Computed values

MoW₂S₆O₃ in Cmmm (under 1 GPa pressure) was studied in DFT-r2SCAN, where its calculated electronic band gap equals 0.00 eV.
CaCl₂ (calcium chloride) in Fm-3m was studied in DFT-PBE, where its cell volume per atom equals 25.5 A^3/atom. As measured, CaCl2 (Pnnm) has a volume of 28.09 Å³/atom (diffraction).
Within GFN1-xTB (tight binding), SbB₃P₄ in Amm2 is found to have an electronic DOS in a window of about ±0.4 eV centered on the Fermi energy of 0.274 states/eV per atom.
CeAl4 in I4/mmm was studied in SevenNet-l3i5 (machine-learned potential) (remark: without LO-TO splitting), where its maximum zone-center phonon frequency (no LO-TO splitting) equals 401 cm⁻¹.